Simulation summary

DFT-r2SCAN predicts that Zr2AlC MAX phase (space group P6_3/mmc, no. 194) has a lattice constant a of 3.318 Å and a lattice constant c of 14.60 Å. Measurements on it find a = 3.324, c = 14.571 Å (polycrystal, XRD).
DFT-PBE gives P substituting for Si (site 2 of 2) in 4H-SiC (space group P63mc) (under +1.2% of biaxial strain in the (0001) plane, 1 in 16) a lattice constant a of 3.131 Å, a lattice constant c of 10.08 Å, a mean distance from the doped site to its 4 nearest neighbours of 1.860 Å and a change in volume per atom of -0.501 %.
DFT (LDA) predicts that Se incorporated on the P sublattice (site 1 of 3) in a sheet of GeP (1 out of 18) has a lattice constant a of 3.622 Å, a lattice constant b of 20.88 Å, a height between the outermost atoms of 4.965 Å, a mean distance from the doped site to its 3 nearest neighbours of 2.474 Å and a change in area per atom of 0.790 %.
DFT-PBE predicts that Zr incorporated on the Sc sublattice in NaScAg2As2 (space group P-62m, no. 189) (1 out of 6) has a lattice constant a of 6.985 Å, a lattice constant c of 8.608 Å, a mean distance from the doped site to its 15 nearest neighbours of 3.223 Å and a change in volume per atom of 0.063 %.
DFT-PBEsol gives Cu2ScGaO4 (space group P-3m1, no. 164) a lattice constant a of 3.092 Å and a lattice constant c of 11.39 Å.
DFT-r2SCAN predicts that Ga incorporated on the Cd sublattice in ordered CdTe0.5Se0.5 (space group P-4m2, no. 115) (1 out of 16) has a lattice constant a of 4.494 Å, a lattice constant c of 6.310 Å, a mean distance from the doped site to its 4 nearest neighbours of 2.651 Å and a change in volume per atom of -0.257 %.
DFT-PBE gives Sc substituting for Lu in LuAu2In (space group Fm-3m) (25% Sc) a lattice constant a of 6.901 Å, a mean distance from the doped site to its 8 nearest neighbours of 2.938 Å and a change in volume per atom of -1.416 %.
DFT-PBEsol gives ordered Sc0.25In0.75N (space group Pm-3m, no. 221) a lattice constant a of 4.613 Å.
DFT-PBEsol gives damiaoite (PtIn2) a lattice constant a of 6.360 Å. Experimentally, it has a = 6.36 Å (CaF2 type).
DFT-PBEsol predicts that Ag2CeYSe4 (space group C2/m, no. 12) has a lattice constant a of 12.54 Å, a lattice constant b of 4.198 Å and a lattice constant c of 7.259 Å.
DFT-r2SCAN predicts that Ga3Al2AsSb4 (space group Cm) has a lattice constant a of 14.20 Å, a lattice constant b of 4.285 Å, a lattice constant c of 10.49 Å, a density of 4.936 g/cm³, a mean distance to the nearest neighbour of 2.585 Å and a β of the conventional cell of 119.6 °.
r2SCAN+D3(BJ) gives Te substituting for Cl in α-BeCl2 (space group Ibam) (25% Te) a lattice constant a of 5.414 Å, a lattice constant b of 10.54 Å, a lattice constant c of 5.347 Å, a mean distance from the doped site to its 2 nearest neighbours of 2.435 Å and a change in volume per atom of 16.61 %.